Ge6C5 [C2/m] by PBEsol => density 6.474 g cm⁻³, mean nearest-neighbour distance 2.118 Å, lattice parameter along the a axis 5.444 Å, unit-cell edge length b 9.214 Å, unit-cell edge length c 5.429 Å, angle between the a and c axes of the conventional cell 110.9 deg
W2S3Se [P-6m2], P-6m2 order with 20% unlike pairs by GFN1-xTB (tight binding) => cell volume per atom 17.4 Å³/atom
CrB-type HfPt by PET-MAD-S 1.6 (machine-learned potential) => cell volume per atom 18.6 Å³/atom [experimental value: HfPt (Pm-3m): volume 16.85 Å³/atom (diffraction)]
InGe2TaTe8 [Cm] by PBE+D3(BJ) => shortest In–X distance (X in the first shell) 2.824 Å, longest In–neighbour distance in the first coordination sphere 2.990 Å
SnZn3Te4 [P4/mmm] by rev-vdW-DF2 => cell volume per atom 26.7 Å³/atom
CoAg2Al [P3m1], magnetic ordering: ferromagnetic by LDA => N(E) within ~0.4 eV of EF 0.728 states/eV per atom, degree of spin polarisation around EF -39.27 %, highest spin magnetic moment among all atomic sites 1.069 μB
Mg3As2 [Pn-3m], +1.6% biaxial strain in the (001) plane by PET-OMat-S+D3(BJ) (machine-learned potential) (remark: without LO-TO splitting) => top zone-centre optical mode 360 1/cm
SiWO5 [Pm] by PBE (remark: doubtful) => reciprocal of the direction-averaged inverse hole effective mass 3.613 m_0